formula & space group & system & functional & remark & calculated band-gap energy [eV] & measured \\
\hline
rhombohedral Ba2CaSr & R3m & (11-20) facet, film thickness 8.3 Å & DFT (PBEsol) & - & 0.00 & - \\
hexagonal Co3VZr2 & P63/mmc & (10-10) facet, film thickness 13.0 Å & AM05 & - & 0.00 & - \\
orthorhombic CaHgP2Sr & Cmc21 & (100) facet, film thickness 8.5 Å & vdW-DF-C09 & - & 0.88 & - \\
monoclinic CdPb4Se3Te2 & Cm & - & GAM & - & 0.67 & - \\
rhombohedral V2AlC (vanadium aluminum carbide) & R3m & (11-20) facet, film thickness 7.2 Å & hybrid DFT (HSE06) & - & 0.00 & bulk V2AlC (MAX phase): band gap 0 eV (metallic, no gap) \\
Fr2NbSeBr5 & I4mm & - & HSE12 & - & 2.75 & - \\
tetragonal Co3Ni4V & I4/mmm & (100) facet, film thickness 3.4 Å & PBEsol+SOC & doubtful & 0.00 & - \\
Heusler TiPd2Sn & Fm-3m & (110) surface, 6.8 Å film & TM & - & 0.00 & - \\
monoclinic Sb2SeTe2 & P2/m & freestanding sheet, layer count 3 & HSE12 & - & 0.75 & bulk Sb2SeTe2 (alloy, R-3m): band gap 0.24 eV (300 K, infrared transmission) \\
hexagonal MgSnYb & P-62m & (10-10) facet, film thickness 13.0 Å & DFT (r2SCAN) & - & 0.00 & - \\
rhombohedral Sn2S3 (tin sesquisulfide) & R-3 & - & GW (G₀W₀@HSE06) & - & 1.14 & Sn2S3 (Pnma): band gap 1.14 eV (powder, optical measurement) \\
rhombohedral Bi2CaLi2Na2 & R-3m & (11-20) facet, film thickness 12.3 Å & hybrid DFT (HSE06) & - & 0.95 & - \\